According to r²SCAN, the (2 1 1) surface plane of ZnCa2LiN (P4/mmm) has a surface formation energy of 0.53 J/m2.
At the r²SCAN level, Hf5C4S2 (P-3m1) shows a crystallographic density Dx of 10.10 g cm⁻³, a cohesive energy of 7.45 eV per atom and a density of states at the Fermi level of 0.133 per eV per atom.
According to r²SCAN, Ta8Na3N12 (P-31m) has a volume of 11.4 Å3/atom.
According to PBE0, Tl2OsO6 (P42/mnm) has a calculated band gap of 1.73 eV.
According to HSE06, BaIn2O4 (Fd-3m) has a calculated band gap of 3.10 eV. In the lab, BaIn2O4 (monoclinic, P21/c) shows a band gap of 2.8 eV (powder, diffuse reflectance).
At the r²SCAN level, W4Cd3Se8Cl6 (P312) shows a crystallographic density Dx of 6.08 g cm⁻³, a decomposition energy (negative if stable) of 6 meV atom⁻¹ and a cohesive energy of 3.94 eV per atom.
At the r²SCAN level, Co4La3Si4I (I-4m2) shows a largest site-resolved magnetic moment of 0.86 μ_B, a magnetisation μ0M of 0.00 T, an absolute spin polarisation at the Fermi level of 0.00 % and a min(E_non-FM) − EFM of -17 meV per magnetic atom.
According to r²SCAN, PdBiO4 (Cmmm) has an elastic shear modulus of 65 GPa and a Young's modulus (Y) of 173 GPa.